DFT results

We ran r2SCAN on NaAg2F3 (R-3m) and found that its formation energy is -1.76 eV per atom. When Sr$_{2}$RuSi$_{3}$ (Fmmm) is calculated with PBE, the formation energy is -0.37 eV per atom. When Na$_{2}$MoF$_{6}$ (P4$_{2}$/mnm) is calculated with r2SCAN+U, the formation energy is -2.93 eV per atom. We ran r2SCAN on Ru$_{3}$SnGeS$_{2}$ (R$\bar{3}$m) and found that its formation energy is -0.21 eV per atom. When Sc2Zr3Sn3 (P63/mcm) is calculated with r2SCAN, the formation energy is -0.66 eV per atom. When PSI3 (Pnma) is calculated with r2SCAN+D4, the formation energy is -0.10 eV per atom. When (H$_{3}$O)Cl$_{2}$ (C2/m) is calculated with r2SCAN+D4, the formation energy is -0.81 eV per atom. In the lab, Ti3Al (P63/mmc) shows a formation enthalpy of -100 kJ/mol. When trititanium aluminide (Fm$\bar{3}$m) is calculated with r2SCAN, the formation energy is -0.23 eV per atom. When Pd$_{3}$Ga (P6$_{3}$/mmc) is calculated with PBE, the formation energy is -0.45 eV per atom. We ran r2SCAN on KV(SO$_{4}$)$_{2}$ (C2/m) and found that its formation energy is -1.92 eV per atom. We ran r2SCAN on Be$_{4}$AlS$_{5}$ (I$\bar{4}$) and found that its formation energy is -1.00 eV per atom. When Li$_{4}$Sr$_{3}$Si$_{2}$N$_{6}$ (C2/m) is calculated with r2SCAN, the formation energy is -1.00 eV per atom.